Compound; Space group; Case; Theory; Remark; Result; observed
tetragonal GdFe₂Si₂; I4/mmm; at the lattice parameters of LaFe₂Si₂; TM; -; "density of states within about 0.2 eV of the Fermi energy 0.927 states/eV per atom; spin polarisation in the vicinity of the Fermi level 16.24 %; maximum spin magnetic moment on a single atom 6.812 μ_B"; -
CoSi; Pnma; -1.2% biaxial strain in the (001) plane; DFT-HSE06; -; "density of states within about 0.2 eV of the Fermi energy 0.169 states/eV per atom; strain energy per atom 4.065 meV/atom; mean biaxial stress (tension positive) -4.965 GPa"; -
Rh2FeAl; P4/mmm; -; PBEsol+SOC; -; "density of states within about 0.2 eV of the Fermi energy 0.732 states/eV per atom; maximum spin magnetic moment on a single atom 3.084 μ_B; maximum absolute m_orb over all atomic sites 0.087 μ_B"; -
tetragonal SrAgZnGe₂; I-4m2; -; DFT-HSE06; -; density of states within about 0.2 eV of the Fermi energy 0.183 states/eV per atom; -
tetragonal ScPd₅S; P4/mmm; -; DFT-PBEsol; doubtful: the average over energy may be far from the value at the Fermi level itself, and can even change the other way; density of states within about 0.2 eV of the Fermi energy 0.459 states/eV per atom; -
orthorhombic OsB2; Pmmn; -; revTPSS; -; density of states within about 0.2 eV of the Fermi energy 0.201 states/eV per atom; -
orthorhombic NbZr₂C; Cmcm; (010)-plane biaxial strain: +3%, cell clamped out of plane; DFT-r2SCAN; -; "density of states within about 0.2 eV of the Fermi energy 0.885 states/eV per atom; strain energy per atom 30.75 meV/atom; mean biaxial stress (tension positive) 9.148 GPa"; -
Lu2RuNi3; R-3m; -3.6% biaxial strain in the (10-10) plane, other dimensions held; rev-vdW-DF2; -; density of states within about 0.2 eV of the Fermi energy 0.844 states/eV per atom; -
hexagonal NbIrCo; P6₃/mmc; at 12 gigapascals; DFT (LDA); -; density of states within about 0.2 eV of the Fermi energy 0.726 states/eV per atom; -
orthorhombic AlB₃P₂Sb₂; Cmm2; at 3 gigapascals; DFT (LDA); -; density of states within about 0.2 eV of the Fermi energy 0.036 states/eV per atom; -
tetragonal CaSn₂As; P4/mmm; at the lattice parameters of CaSn₂Sb; PBEsol+D3(BJ); -; "density of states within about 0.2 eV of the Fermi energy 0.568 states/eV per atom; average band velocity magnitude at E_F 6.686 10⁵ m/s"; -
monoclinic GeSeS; P2/m; at the lattice parameters of SiSeS; r2SCAN+D3(BJ); -; density of states within about 0.2 eV of the Fermi energy 0.091 states/eV per atom; -
monoclinic TiHfTaGe₆; P2; at 1.5 gigapascals; DFT-HSE06; -; density of states within about 0.2 eV of the Fermi energy 0.237 states/eV per atom; -
cubic tetracobalt nitride; Pm-3m; -3% (111) biaxial strain; DFT-PBEsol; -; "density of states within about 0.2 eV of the Fermi energy 1.286 states/eV per atom; spin polarisation in the vicinity of the Fermi level -71.14 %; maximum spin magnetic moment on a single atom 1.916 μ_B; strain energy per atom 21.05 meV/atom; mean biaxial stress (tension positive) -11.68 GPa"; Co4N (Pm-3m): ordered moment = 1.75 μB (film, for Co, 17 K, polarised neutron reflectivity at 0.5 T)
hexagonal Co₃Si; P6₃/mmc; -; DFT-r2SCAN; -; density of states within about 0.2 eV of the Fermi energy 0.906 states/eV per atom; -
tetragonal SrCa₂Zn; P4/mmm; -; r2SCAN+rVV10; -; "density of states within about 0.2 eV of the Fermi energy 0.936 states/eV per atom; average band velocity magnitude at E_F 3.813 10⁵ m/s"; -
orthorhombic Ir₂CuZn₄; Cmmm; -; r2SCAN+SOC; -; density of states within about 0.2 eV of the Fermi energy 0.252 states/eV per atom; -
cubic Pt₃Al; Pm-3m; -1.6% (110) biaxial strain; DFT (LDA); -; "density of states within about 0.2 eV of the Fermi energy 0.630 states/eV per atom; average band velocity magnitude at E_F 4.022 10⁵ m/s; strain energy per atom 10.63 meV/atom; mean biaxial stress (tension positive) -7.746 GPa"; -
tetragonal CaFe₂Si₂; I4/mmm; -; DFT-r2SCAN; -; "density of states within about 0.2 eV of the Fermi energy 0.433 states/eV per atom; spin polarisation in the vicinity of the Fermi level 41.24 %; maximum spin magnetic moment on a single atom 2.269 μ_B"; -
Ti2SnC; R3m; -; DFT-HSE06; -; "density of states within about 0.2 eV of the Fermi energy 0.300 states/eV per atom; average band velocity magnitude at E_F 6.599 10⁵ m/s"; -
tetragonal WRh; P4/mmm; -; DFT-r2SCAN; -; "density of states within about 0.2 eV of the Fermi energy 0.458 states/eV per atom; average band velocity magnitude at E_F 7.555 10⁵ m/s; G_VRH 164.1 GPa; isotropic Young's modulus in the Voigt–Reuss–Hill (VRH) scheme 419.9 GPa; C11 640.6 GPa; C12 103.8 GPa"; -
fluorite-type CoSi2; Fm-3m; -3% uniaxial strain along [111], other dimensions held; DFT-PBEsol; -; "density of states within about 0.2 eV of the Fermi energy 0.331 states/eV per atom; average band velocity magnitude at E_F 7.560 10⁵ m/s; Drude plasma energy ħω_p averaged over directions 6.563 eV; free-carrier plasma energy in the ab plane 6.521 eV; intraband plasma energy for polarisation parallel to the c axis 6.647 eV; mean ρ_0 × λ over crystal directions 9.134 10⁻¹⁶ Ω m²"; unstrained CoSi2 (Fm-3m): plasma energy = 5.8 eV (optical)
hexagonal Ti₂NiPdGa₂; P-6m2; at 12 gigapascals; DFT-HSE06; -; density of states within about 0.2 eV of the Fermi energy 0.439 states/eV per atom; -
ReB2-type RuB2; P63/mmc; -1% uniaxial strain along [0001]; DFT-PBEsol; -; "density of states within about 0.2 eV of the Fermi energy 0.343 states/eV per atom; strain energy per atom 2.172 meV/atom; axial stress under uniaxial loading (tensile positive) -7.853 GPa"; -
tetragonal SrAg₄; I4/mmm; -; WC; -; density of states within about 0.2 eV of the Fermi energy 0.330 states/eV per atom; -
tetragonal K₂NbF₄; I4/mmm; -; r2SCAN-L; -; density of states within about 0.2 eV of the Fermi energy 0.798 states/eV per atom; -
cubic CaLi₂In; Fm-3m; -; DFT-PBEsol; -; "density of states within about 0.2 eV of the Fermi energy 0.666 states/eV per atom; average band velocity magnitude at E_F 4.011 10⁵ m/s; Drude plasma energy ħω_p averaged over directions 4.067 eV; mean ρ_0 × λ over crystal directions 14.15 10⁻¹⁶ Ω m²"; -
monoclinic SnSTe; C2/m; -; r2SCAN+rVV10; -; density of states within about 0.2 eV of the Fermi energy 0.161 states/eV per atom; -
rhombohedral AgCd₂Ga; R3m; at the lattice parameters of AgZn₂Ga; DFT-r2SCAN; -; "density of states within about 0.2 eV of the Fermi energy 0.243 states/eV per atom; average band velocity magnitude at E_F 11.01 10⁵ m/s"; -
fct iron platinum; -; at the lattice parameters of RuPt; DFT-r2SCAN; -; "density of states within about 0.2 eV of the Fermi energy 0.596 states/eV per atom; average band velocity magnitude at E_F 5.724 10⁵ m/s; spin polarisation in the vicinity of the Fermi level -50.28 %; maximum spin magnetic moment on a single atom 3.302 μ_B"; FePt (P4/mmm): ordered moment = 2.8 μB (for Fe, by neutron diffraction, on a bulk sample)
rhombohedral In₅N₄; R-3m; -; r2SCAN+D3(BJ); -; density of states within about 0.2 eV of the Fermi energy 0.073 states/eV per atom; -
monoclinic Zr₂TiPtSi₄; Pm; at the lattice parameters of Zr₂TiNiSi₄; DFT (LDA); doubtful: the average over energy may be far from the value at the Fermi level itself, and can even change the other way; density of states within about 0.2 eV of the Fermi energy 0.426 states/eV per atom; -